First-principles data

tetragonal Gd2AuSn4 [P-4m2] was studied in revPBE, where its magnetic moment equals 2.04 μB per atom.

Within PBEsol, VNbO4 [Cmmm] (-3% uniaxial strain along [100]) is found to have a magnetic moment of 0.31 μB per atom.

rhombohedral Ag5CrF8 [R-3m] was studied in r2SCAN, where its magnetic moment equals 0.21 μB per atom.

Within PBE, Co2Pd [P-3m1] (-1% biaxial strain in the (0001) plane) is found to have a magnetic moment of 1.23 μB per atom.

trigonal GaVCGe [P3m1] (P = 1.5 GPa) was studied in PBE, where its magnetic moment equals 0.18 μB per atom.

Within PBEsol, Fe3Si [Fm-3m] is found to have a magnetic moment of 1.24 μB per atom. Experimentally, it has a saturation moment per atom of 1.27 μB (D0_3, 6.5 K, bulk, prepared at 800 C).

Within r2SCAN, fcc cobalt is found to have a magnetic moment of 1.83 μB per atom. In experiments on Co (Fm-3m), the saturation moment per atom is 1.7 μB (fcc, approximate value).

monoclinic Pb3MnNb2O9 [Cm] was studied in r2SCAN, where its magnetic moment equals 0.33 μB per atom.

orthorhombic KMnGaF6 [Imma] was studied in r2SCAN, where its magnetic moment equals 0.00 μB per atom.

Within PBE, trigonal Mo3ReS5Se3 [P3m1] ((0001) in-plane biaxial strain of +1.6%) is found to have a magnetic moment of 0.04 μB per atom.

Within r2SCAN, orthorhombic PVO4 [Cmmm] ((001) in-plane biaxial strain of -2.4%) is found to have a magnetic moment of 0.00 μB per atom.

Within PBEsol, orthorhombic Ti3Mn3InSb [Amm2] ((001) in-plane biaxial strain of +1.6%) (remark: doubtful) is found to have a magnetic moment of 0.59 μB per atom.

Within PBE+U, orthorhombic Mg4Ni6O13 [Fmm2] is found to have a magnetic moment of 0.00 μB per atom.

Ag2CoSnO4 [C2/m] (spins alternating (110) planes) was studied in PW91+U, where its magnetic moment equals 0.00 μB per atom.

Within rSCAN, monoclinic CsSrFe4As4 [C2/m] is found to have a magnetic moment of 0.80 μB per atom.

V2PO5 [C2/c] was studied in PBE+U, where its magnetic moment equals 0.62 μB per atom. In experiments on VP0.5O2.5 (alloy, C2/c), the saturation moment per atom is 0.0675 μB (2 K, magnetisation).

tetragonal FePtNi6 [P4/mmm] ([100] axis strained uniaxially by +3%) was studied in PBE, where its magnetic moment equals 0.85 μB per atom.

Within PBEsol, hexagonal TaCrN2 [P-6m2] (remark: not the ground state) is found to have a magnetic moment of 0.21 μB per atom.

orthorhombic Mn3Co3In2N2 [Pmmm] was studied in PBE, where its magnetic moment equals 0.67 μB per atom.

Within r2SCAN, trigonal CoPt2Ni [P3m1] is found to have a magnetic moment of 0.85 μB per atom.

Within r2SCAN, rhombohedral AgCrTe2 [R3m] is found to have a magnetic moment of 0.75 μB per atom.

tetragonal SrFeO2 [P4/mmm] ((001) in-plane biaxial strain of +2.4%) was studied in PBEsol, where its magnetic moment equals 0.80 μB per atom.

Within PBE+U, Ag2Pb2Ni3O6 [P-31m] is found to have a magnetic moment of 0.00 μB per atom.

monoclinic VSbO3 [Cc] was studied in PBE+U, where its magnetic moment equals 0.40 μB per atom.

Fe3Co2Ni [Cmmm] (+2% biaxial strain in the (001) plane, other dimensions held) was studied in PBE, where its magnetic moment equals 2.09 μB per atom.

FeAl2F9 [P-3m1] (-1% biaxial strain in the (0001) plane) was studied in LDA, where its magnetic moment equals 0.42 μB per atom.

rhombohedral LiFe6Ge3Si [R3m] ([0001] axis strained uniaxially by -3.6%) was studied in PBEsol, where its magnetic moment equals 0.89 μB per atom.

tetragonal MgMnBi2 [P4/nmm] was studied in PBEsol, where its magnetic moment equals 0.00 μB per atom.

Within LDA, monoclinic VSnS4 [P2/m] (remark: not the ground state) is found to have a magnetic moment of 0.00 μB per atom.

Within BLYP, tetragonal NbVCo3Cu3 [P-4m2] is found to have a magnetic moment of 0.20 μB per atom.

Within LDA, monoclinic H2NiSO5 [C2/c] ([001] axis strained uniaxially by -1%) is found to have a magnetic moment of 0.22 μB per atom.

Within LDA, monoclinic IrCo3Si4 [Pm] is found to have a magnetic moment of 0.03 μB per atom.